First-principles data

## Zn₂SnO₄ (zinc tin oxide) (space group I4₁/amd), at 9 GPa
DD-r²SCANH results
calculated minimum vertical band gap: 3.778 eV

## Pb2SSe (space group I41/amd), at 3 GPa
DSH results
calculated minimum vertical band gap: 0.330 eV
measured: PbS0.5Se0.5 (alloy, Fm-3m) at ambient pressure: band gap 0.33 eV (300 K)